DFT (PBE) predicts that rhombohedral Ba2N [R-3m, No. 166] (at 2 GPa) has a ρλ figure of merit for basal-plane transport of 22.39 10⁻¹⁶ Ω m² and a product of resistivity and electron mean free path along the c direction of 65.03 10⁻¹⁶ Ω m².
PET-MAD-S 1.6 (machine-learned potential) gives hexagonal CdAl3 [P-6m2, No. 187] an elastic constant C44 of 15.62 GPa, a Poisson's ratio (Hill) of 0.376, a vL (polycrystal) of 4.769 km s⁻¹, an aggregate shear-wave velocity VS of 2.126 km s⁻¹ and a θD^el of 274.6 K.
Experimentally, NaHS (P21/m) has a = 3.916, b = 4.454, c = 5.938 Å (4 K, neutron powder diffraction, on the paper's own axes). Experimentally, NaHS (R-3m) has a density of 1.79 g/cm³ (298 K). DFT (PBEsol) gives NaHS [P21/m] a crystal density of 1.881 g/cm3, a mean nearest-neighbor separation of 1.772 Å, a lattice constant a of 3.803 Å, a b-axis length of 4.504 Å, a c lattice constant of 5.857 Å and a conventional unit cell angle β of 99.44 degrees.
DFT (PBE) predicts that rhombohedral LiSbO2 [R-3m, No. 166] has a lowest zone-center optical phonon frequency (negative if imaginary) of -206.6 cm^-1.